r²SCAN predicts that Ta4Ni48Ge12C (Cmmm) (no spin) has a V/N of 11.3 Å³ per atom.
r²SCAN+U+rVV10 predicts that Cu3B2O6 (#2) has a V/N of 9.9 Å³ per atom. In the lab, Cu3B2O6 (P-1) shows a volume of 10.25 Å³/atom (diffraction).
r²SCAN+rVV10 gives Rb4Lu3BiO8 (#194) a V/N of 16.6 Å³ per atom.
r²SCAN gives Tl3InZr2O10 (#2) a V/N of 13.4 Å³ per atom.
r²SCAN predicts that PdAsP (#60) has a V/N of 17.8 Å³ per atom.
r²SCAN+rVV10 gives D022 NbPd3 (I4/mmm) a V/N of 15.1 Å³ per atom. As measured, it has a volume of 14.90 Å³/atom (diffraction).
r²SCANh predicts that Cd15SnGe16N32 (P1) has a V/N of 13.1 Å³ per atom.
r²SCAN+rVV10 predicts that Na2ZnSiTe4 (#82) has a V/N of 31.9 Å³ per atom.
r²SCAN predicts that Sc23MoTeSe23S24 (#1) has a V/N of 21.6 Å³ per atom.
r²SCAN gives La5Sc3Ti3O18 (#2) a V/N of 13.0 Å³ per atom.
r²SCAN predicts that Al3NbN4 (#194) has a V/N of 8.9 Å³ per atom.
r²SCAN gives MgHfO3 (R3c) a V/N of 11.4 Å³ per atom.
r²SCANh gives Ag16HfTa14MoO48 (#146) a V/N of 12.1 Å³ per atom.
r²SCAN gives Zr7Pb2C6 (#166) a V/N of 16.3 Å³ per atom.
r²SCAN+rVV10 predicts that Ge15P8Te3Se (#223) has a V/N of 20.2 Å³ per atom.
r²SCAN+U gives Zn11Mn6Fe6O32 (#12) a V/N of 10.6 Å³ per atom.
r²SCAN+rVV10 predicts that BiSb (#167) has a V/N of 35.4 Å³ per atom.
r²SCAN+rVV10 predicts that NaTbMgZr2B5 (#164) has a V/N of 14.6 Å³ per atom.
HSE06+D3 predicts that chalcopyrite AgAlTe2 has a V/N of 29.2 Å³ per atom. Experimentally, it has a volume of 29.31 Å³/atom (diffraction).
r²SCAN gives CoFe23SbS47 (#6) a V/N of 13.6 Å³ per atom.
r²SCAN predicts that K3Ba70(BO3)24P23 (#164) has a V/N of 22.6 Å³ per atom.
PBEsol predicts that Th3UC4 (Cmmm) has a V/N of 17.3 Å³ per atom.
r²SCAN gives Bi4Ti3O12 (#220) a V/N of 16.6 Å³ per atom. Measurements on Bi4Ti3O12 (Fmmm) find a volume of 12.97 Å³/atom (diffraction).
r²SCAN gives Nb3C2O2 (R-3m) a V/N of 11.7 Å³ per atom.